Q: What does OFR2 give for OsTe2 (Pa-3, cubic)?
A: The cell volume per atom is 21.9 Å^3/atom.
As measured, it has a volume of 21.81 Å³/atom (diffraction).

Q: What does HSE06 give for Ba2V2Te2O11 (P21/m)?
A: The cell volume per atom is 16.6 Å^3/atom.
In the lab, Ba2V2Te2O11 (P21/m) shows a volume of 16.18 Å³/atom (293 K, diffraction).

Q: What does rev-vdW-DF2 give for TmIn3 (Pm-3m, cubic)?
A: The cell volume per atom is 24.0 Å^3/atom.
Experimentally, it has a volume of 23.72 Å³/atom (diffraction).

Q: What does r2SCAN give for ThSi2-type BaGe2 (I4_1/amd, tetragonal)?
A: The cell volume per atom is 28.4 Å^3/atom.
When BaGe2 (I41/amd) is measured, the volume is 27.76 Å³/atom (diffraction).